DFT results

[hybrid DFT (HSE06)] ordered Ba0.5Ca0.5As(11-20) (space group P-6m2), slab thickness = 9.4 Å: theoretical direct band gap = 0.595 eV
[DFT (PBEsol)] Rb2PdF3Br (space group Amm2): cell volume per atom = 22.4 Å^3/atom
[hybrid DFT (HSE06)] Ba2CaWO6 (space group Fm-3m): lattice parameter a = 8.395 Å, ρ = 6.674 g cm⁻³, average nearest-neighbor distance = 2.164 Å, shortest interatomic distance = 1.915 Å [measured: a = 8.388 Å]
[r2SCAN+SOC] IrSb (space group P63/mmc): density of states N(E) averaged over approximately EF ± 0.4 eV = 0.483 states/eV per atom
[rVV10] ordered TaWS3.5Se0.5 (space group Cm): theoretical band gap = 0.00 eV
[rMS-RPBEl] intermetallic Ni3AuZn2(101) (space group P4/mmm), slab thickness = 8.0 Å: density of states N(E) averaged over approximately EF ± 0.2 eV = 0.617 states/eV per atom
[mBEEF] TaRuCoAl (space group F-43m), Ir substituting for Co, 1 in 8: energy of substitution = -0.77 eV
[hybrid DFT (HSE06)] hP16-tungsten triboride (space group P63/mmc), point defect N_i^0, supercell size: 48 atoms, chemical potential limit: B-rich (remark: doubtful: it includes the strain energy of another functional's geometry): defect formation energy = 4.75 eV
[DFT (PBEsol)] α-ditantalum carbide (space group P-3m1), point defect Cd_Ta, 1/18 substitution: energy of substitution = 3.70 eV
[AM05] YFBr2, point defect Vac_F^0 in a sheet, supercell size: 36 atoms: net spin magnetisation per cell = 1 μB, maximum spin magnetic moment on a single atom = 0.422 μB
[PBEsol+D3] SnGe4Si (space group Cm), (010) surface, 8.2 Å film, hydrogen-capped: E_vac − E_CBM = 3.27 eV
[hybrid DFT (HSE06)] zirconium vanadium telluride ZrV2Te6, sheet: work function φ = 5.56 eV